Calculated properties

crystal & space group & case & functional & remark & result & expt. \\
\hline
ordered GaP$_{0.6}$As$_{0.4}$ & #119 & - & r2SCAN & - & elastic constant C33 132.4 GPa; elastic constant C44 69.00 GPa; Poisson's ratio (Hill average) 0.230; Vickers hardness (empirical estimate) 8.185 GPa; longitudinal speed of sound in a polycrystal 5.773 km/s; transverse speed of sound in a polycrystal 3.420 km/s & - \\
ordered Mg$_{0.5}$Cd$_{0.5}$HOF & #6 & - & r²SCAN+D3(BJ)-ATM & - & lowest optical phonon at the zone centre (negative if imaginary) 109.6 cm⁻¹; mean electronic relative permittivity 2.585; long-wavelength refractive index (mean over directions) 1.608 & - \\
Al$_{2}$MgGeO$_{6}$ & #146 & constrained to the MgAl$_{2}$SnO$_{6}$ lattice & PBEsol & - & lowest optical phonon at the zone centre (negative if imaginary) 211.7 cm⁻¹; mean electronic relative permittivity 3.663; long-wavelength refractive index (mean over directions) 1.914; birefringence (extraordinary less ordinary index) -0.038 & - \\
NiMgO$_{2}$ & #47 & -4.5% [001] uniaxial strain & mBJ & - & theoretical band gap 4.50 eV & - \\
Al$_{2}$CuAg$_{3}$ & #6 & - & r2SCAN & - & density of states within about 0.2 eV of the Fermi level 0.211 states/eV per atom; Drude plasma energy (mean over directions) 7.209 eV; resistivity times mean free path, ρλ (mean over directions) 11.62 10⁻¹⁶ Ω m² & - \\
W$_{2}$BiCuO$_{8}$ & #1 & under biaxial strain of -0.5% in the (001) plane & PET-MAD-S 1.6 (machine-learned potential) & - & volume 13.3 Å³ per atom & unstrained W2BiCuO8 (P1): volume 13.12 Å³/atom (diffraction) \\
SnNi$_{2}$Ta$_{2}$ & #65 & - & r2SCAN & without LO-TO splitting & highest zone-center phonon frequency 301 cm⁻¹ & - \\
ordered Sc$_{0.5}$Ga$_{0.25}$Al$_{0.25}$N & #12 & - & PET-OMat-S+D3(BJ) (machine-learned potential) & - & shear modulus (Hill average) 128.7 GPa; Young's modulus (Hill average) 322.6 GPa; Poisson's ratio (Hill average) 0.254; longitudinal speed of sound in a polycrystal 8.816 km/s; transverse speed of sound in a polycrystal 5.066 km/s; elastic Debye temperature 776.4 K & - \\
Mo$_{2}$V$_{3}$ & #166 & pressure: 3 GPa & r2SCAN & - & change in volume -1.300 % & - \\
Ga$_{3}$CuSc$_{2}$ & #156 & - & PET-OMat-S (machine-learned potential) & without LO-TO splitting & highest zone-center phonon frequency 256 cm⁻¹ & - \\
Zr2TiVAs2 & Immm & - & r2SCAN & - & volume 17.1 Å³ per atom & - \\
Mo$_{4}$W$_{5}$ & #139 & pressure: 5 GPa & EAM (force field) & - & lowest optical phonon at the zone centre (negative if imaginary) 115.1 cm⁻¹ & - \\